Simulation summary

Li4CaMg8 in I4/mmm
functional: r2SCAN+rVV10
V/N: 22.7 A^3/atom

monoclinic CeTaO4 in P21/c
functional: r2SCAN
V/N: 13.4 A^3/atom
lab value: volume = 13.36 Å³/atom (diffraction)

Pr2MoC2 in P42/mnm
functional: r2SCAN
V/N: 18.0 A^3/atom
lab value: volume = 17.44 Å³/atom (diffraction)

AlNiAc in P213
functional: r2SCAN
V/N: 23.4 A^3/atom